Q: What does MACE-MPA-0 (machine-learned potential) give for PbLa2ZrO6 (R32)?
A: The volume per atom is 17 Å3/atom.

Q: What does GGA-PBE give for iron platinum (No. 166) (AFM, alternating (0001) planes) (remark: doubtful: it includes the strain energy of another functional's geometry)?
A: The E − E_FM (reference started ferromagnetic) is 22.63 meV per Fe atom.

Q: What does WC give for barium manganese antimonide (BaMnSb2) (No. 139)?
A: The largest single-site spin moment (m_max) is 3.884 μB.
Experiment gives it an ordered moment of 3.95 μB (for Mn, at 4 K, by neutron diffraction, on a single crystal).

Task: estimate the GGA-PBEsol result for gallium aluminum phosphide (Ga5AlP6) (No. 21) ((001) in-plane biaxial strain of +1.2%).
Answer: m_e* 0.31 m_0

Task: estimate the MACE-MPA-0 (machine-learned potential) result for B2 NbRu (Pm-3m) (remark: doubtful: the cell is unstable against strain in DFT).
Answer: single-crystal elastic constant C11 137.2 GPa, single-crystal elastic constant C12 216.6 GPa and single-crystal elastic constant C44 34.82 GPa

Task: estimate the GGA-PBE result for NbWO4 (P21/c) (at 4 GPa).
Answer: unit cell dimension a 4.999 Å, b-axis length 5.043 Å, lattice constant c 5.033 Å, crystal density 8.921 g/cm³, mean nearest-neighbour distance 2.028 Å and shortest Nb–neighbor distance in the first coordination shell 2.059 Å

Q: What does GGA-PBEsol give for the Ag-Hg compound Ag3Hg (No. 221)?
A: The D(E) averaged from about 0.2 eV below to about 0.2 eV above E_F is 0.257 states/eV per atom, the average v_F is 13.21 10⁵ m/s, the G_VRH is 28.01 GPa, the VRH Young's modulus is 77.41 GPa, the single-crystal elastic constant C11 is 129.2 GPa and the single-crystal elastic constant C12 is 99.27 GPa.

Task: estimate the GGA-PBE result for ordered In0.5Ga0.125Al0.375N (No. 8) (+1% equibiaxial strain in (001), other strain components zero).
Answer: m_e* 0.12 m_0